Simulation summary

* wurtzite cadmium sulphide: PBE+D3(BJ) (remark: without LO-TO splitting) highest zone-center phonon frequency 296 cm⁻¹ [experimental value: CdS (F-43m): highest zone-centre phonon = 246 cm⁻¹ (film, 4.1 nm, 100 K, in situ resonant Raman)]
* tetragonal Al₂AsSb [P4̄m2, #115]: PET-MAD-S 1.6 (machine-learned potential) (remark: without LO-TO splitting) highest zone-center phonon frequency 238 cm⁻¹
* wurtzite boron nitride, biaxial ε∥ = -2%, (101̄0) plane: DFT-PBEsol (remark: without LO-TO splitting) highest zone-center phonon frequency 1147 cm⁻¹ [experimental value: unstrained BN (hexagonal, AA' stacking, P63/mmc): highest zone-centre phonon = 1367 cm⁻¹ (infrared spectroscopy)]
* NaLiNb2O6 [R3], at 6 GPa: DFT-PBEsol (remark: without LO-TO splitting) highest zone-center phonon frequency 916 cm⁻¹
* hexagonal Ge₃Si [P6̄m2, #187], +3% strain along the [0001] axis, no transverse cell relaxation: DFT (r2SCAN) (remark: without LO-TO splitting) highest zone-center phonon frequency 391 cm⁻¹
* monoclinic Zr₂N₂O [P2₁/m, #11], biaxial ε∥ = +1.5%, (001) plane: PET-MAD-S 1.6 (machine-learned potential) (remark: without LO-TO splitting) highest zone-center phonon frequency 681 cm⁻¹
* orthorhombic yttrium scandium indium nitride (YSc₂In₂N₅) [Imm2, #44], biaxial ε∥ = +1%, (001) plane: DFT (LDA) (remark: without LO-TO splitting) highest zone-center phonon frequency 601 cm⁻¹
* orthorhombic Ti-W-Al-Ni compound TiWAl₂Ni₂ [Imm2, #44]: MACE-MPA-0 (machine-learned potential) (remark: without LO-TO splitting) highest zone-center phonon frequency 505 cm⁻¹
* trigonal AlB₃N₂P₂ [P3m1, #156]: GFN1-xTB (tight binding) (remark: without LO-TO splitting) highest zone-center phonon frequency 1097 cm⁻¹
* tetragonal ErTaO₄ (erbium tantalate) [I4̄m2, #119]: MACE-MPA-0 (machine-learned potential) (remark: without LO-TO splitting) highest zone-center phonon frequency 683 cm⁻¹
* TiSeTe, nanosheet, in the unit cell of MoSeTe: DFT-PBE (remark: without LO-TO splitting) highest zone-center phonon frequency 332 cm⁻¹
* rhombohedral cadmium zinc tin oxide (CdZnSn₂O₆) [R3, #146]: SevenNet-0 (machine-learned potential) (remark: without LO-TO splitting) highest zone-center phonon frequency 572 cm⁻¹
* InGa7S8 [P3m1]: SevenNet-0+D3(BJ) (machine-learned potential) (remark: without LO-TO splitting) highest zone-center phonon frequency 336 cm⁻¹
* Ba4HfSnZr2O12 [P4/mmm]: MACE-MPA-0 (machine-learned potential) (remark: without LO-TO splitting) highest zone-center phonon frequency 757 cm⁻¹
* tetragonal WSi2 [I4/mmm]: DFT-PBE (remark: without LO-TO splitting) highest zone-center phonon frequency 436 cm⁻¹ [experimental value: WSi2 (I4/mmm): highest zone-centre phonon = 450 cm⁻¹ (film, Raman scattering)]
* otavite (cadmium carbonate), biaxial ε∥ = -1.2%, (101̄0) plane: DFT-PBE (remark: without LO-TO splitting) highest zone-center phonon frequency 1362 cm⁻¹ [experimental value: unstrained CdCO3 (R-3c): highest zone-centre phonon = 1393 cm⁻¹ (powder, Raman at ambient conditions)]
* tetragonal indium lithium oxide (InLiO) [P4/mmm, #123], biaxial ε∥ = +1%, (001) plane: DFT (LDA) (remark: without LO-TO splitting) highest zone-center phonon frequency 383 cm⁻¹
* CaF2-type cobalt disilicide, biaxial ε∥ = -3%, (001) plane: GFN1-xTB (tight binding) (remark: without LO-TO splitting) highest zone-center phonon frequency 359 cm⁻¹
* tetragonal Ti-Nb-Ru compound TiNbRu₂ [P4/mmm, #123]: PET-OMat-S (machine-learned potential) (remark: without LO-TO splitting) highest zone-center phonon frequency 290 cm⁻¹
* Na4LiBr5 [I4/mmm]: DFT-PBE (remark: without LO-TO splitting) highest zone-center phonon frequency 228 cm⁻¹
* purple plague (AuAl2) [Fm-3m]: EAM (force field) (remark: without LO-TO splitting) highest zone-center phonon frequency 191 cm⁻¹
* hcp aluminum, under +3% shear between [11̄00] and [112̄0]: DFT (LDA) (remark: without LO-TO splitting) highest zone-center phonon frequency 313 cm⁻¹
* IrSi2 [Fm-3m], +2.4% uniaxial strain along [001], other dimensions held: DFT (r2SCAN) (remark: without LO-TO splitting) highest zone-center phonon frequency 299 cm⁻¹
* tetragonal lithium palladium iodide (Li₂PdI₆) [I4/mmm, #139]: DFT-PBE (remark: without LO-TO splitting) highest zone-center phonon frequency 204 cm⁻¹